Simulation summary

HSE06 predicts that B1 magnesium selenide has a theoretical minimum direct band gap of 3.52 eV and a theoretical SOC-corrected band gap of 2.51 eV. In the lab, MgSe (zinc blende, F-43m) shows a band gap of 4.05 eV (300 K).
HSE06+D3 predicts that GaTe2O4F3 (C2/c) has a theoretical minimum direct band gap of 5.05 eV, a ρ_calc of 5.07 g cm⁻³ and a signed distance to the hull of all other phases (positive above) of 80 meV per atom.
HSE06 predicts that BiAcOS₂ (P4/nmm, #129) has a theoretical minimum direct band gap of 1.30 eV.
HSE06 gives CsK₂LiGe₄ (cesium potassium lithium germanide) (Pnma, #62) a theoretical minimum direct band gap of 1.90 eV and a theoretical SOC-corrected band gap of 1.85 eV.
r2SCAN predicts that Y₂ZnRuO₆ (yttrium zinc ruthenium oxide) (P2₁/m, #11) has a theoretical minimum direct band gap of 0.25 eV.
HSE06 gives MgB₂C₂ (Pnnm, #58) a theoretical minimum direct band gap of 2.62 eV.
HSE06 predicts that Sr₂GaRuO₆ (strontium gallium ruthenium oxide) (I4/m, #87) has a theoretical minimum direct band gap of 2.52 eV.
HSE06 predicts that SiB₂CS₂ (R3m, #160) has a theoretical minimum direct band gap of 4.02 eV.
r2SCAN+rVV10 gives GaReI₆ (gallium rhenium iodide) (P6₃22, #182) a theoretical minimum direct band gap of 0.50 eV.
HSE06 gives FeLi₂P₄O₁₂ (Pc, #7) a theoretical minimum direct band gap of 4.56 eV, a ρ_calc of 2.78 g cm⁻³ and a signed distance to the hull of all other phases (positive above) of 2 meV per atom.
HSE06 predicts that Ba₅Ta₄O₁₅ (barium tantalum oxide) (P3̄m1, #164) has a theoretical minimum direct band gap of 4.58 eV.
HSE06 gives NaLiMn₂As₂ (sodium lithium manganese arsenide) (P4/nmm, #129) a theoretical minimum direct band gap of 1.74 eV.
HSE06 gives IrRhPtBiO₆ (C2, #5) a theoretical minimum direct band gap of 1.72 eV.
r2SCAN+rVV10 predicts that RhSbTeO₆ (P2₁, #4) has a theoretical minimum direct band gap of 0.87 eV.
HSE06 gives carbon dioxide (Pa3̄, #205) a theoretical minimum direct band gap of 8.63 eV.
r2SCAN+rVV10 gives ordered In₀.₅Ga₁.₅S₃ (P1, #1) a theoretical minimum direct band gap of 1.83 eV.
SCAN gives K3MoN3 (Cmcm) a theoretical minimum direct band gap of 1.67 eV.
r2SCAN gives Sr₂Mg₃S₅ (strontium magnesium sulfide) (R3̄m, #166) a theoretical minimum direct band gap of 3.69 eV.
r2SCAN+rVV10 predicts that In₂PtGeS₅ (P1̄, #2) has a theoretical minimum direct band gap of 1.16 eV.
r2SCAN predicts that TlGeSe₃ (Cc, #9) has a theoretical minimum direct band gap of 1.67 eV.
r2SCAN+rVV10 predicts that BiSb2Se5 (C2/m) has a theoretical minimum direct band gap of 0.88 eV.
HSE06 predicts that AlBa₂Si₂O₇Cl (P4bm, #100) has a theoretical minimum direct band gap of 6.63 eV, a ρ_calc of 4.39 g cm⁻³ and a signed distance to the hull of all other phases (positive above) of 70 meV per atom.
r2SCAN+rVV10 predicts that BaBiVO5 (Cm) has a theoretical minimum direct band gap of 3.01 eV.
HSE06 gives Zr₆NS₈O₃₃F₉ (P1, #1) a theoretical minimum direct band gap of 2.92 eV and a theoretical SOC-corrected band gap of 2.92 eV.
r2SCAN+rVV10 predicts that rhombohedral aluminum carbide (R3̄m, #166) has a theoretical minimum direct band gap of 2.38 eV.
HSE06 predicts that RbAgMoS₄ (rubidium silver molybdenum sulfide) (I4̄, #82) has a theoretical minimum direct band gap of 2.38 eV.
r2SCAN predicts that SrFeSi (strontium iron silicide) (P6̄m2, #187) has a theoretical minimum direct band gap of 0.44 eV.
HSE06 predicts that Ga₂TeSe₂ (I4₁md, #109) has a theoretical minimum direct band gap of 2.66 eV and a theoretical SOC-corrected band gap of 2.33 eV.
r2SCAN predicts that Zn2TiMoN4 (P63/mmc) has a theoretical minimum direct band gap of 1.08 eV.
HSE06 gives KTeCl₆ (C2/c, #15) a theoretical minimum direct band gap of 2.02 eV.
HSE06 predicts that GaAlO₃ (gallium aluminum oxide) (R3c, #161) has a theoretical minimum direct band gap of 5.97 eV. Experiment gives GaAlO3 (alloy, R-3c) a band gap of 6.45 eV (film, XPS energy-loss onset).
HSE06 predicts that Ba₄KB₃N₆ (Im3̄m, #229) has a theoretical minimum direct band gap of 3.67 eV.